Crystal & Symmetry & Case & measured & Functional & Mean atomic volume [Å³/atom] \\
\hline
Pb$_{2}$LaTaO$_{6}$ & C2/m & - & - & GGA-PBE & 16 \\
In$_{2}$NAs & P-4m2 & - & - & LAK & 22 \\
rhombohedral SrHfNi2Sb2 & R3m, no. 160 & -1% [1-100] uniaxial strain & - & SevenNet-0 (machine-learned potential) & 23 \\
In$_{4}$Ga$_{2}$As$_{3}$Sb$_{3}$ & C2 & +2.4% axial strain in the [001] direction & - & GGA-PBEsol & 29 \\
Na$_{2}$TaNbO$_{6}$ & Pmm2 & under 12 GPa & - & LAK & 12 \\
ZnSiN$_{2}$ & P-6m2 & - & - & vdW-DF-cx & 12 \\
ZnSe & R3m & (0001) in-plane biaxial strain of +1% & unstrained ZnSe (F-43m): volume 22.76 Å³/atom (diffraction) & GGA-PBEsol & 23 \\
HfMoN2 & P-6m2 & +1.2% biaxial strain in the (11-20) plane & - & PET-OMat-S (machine-learned potential) & 11 \\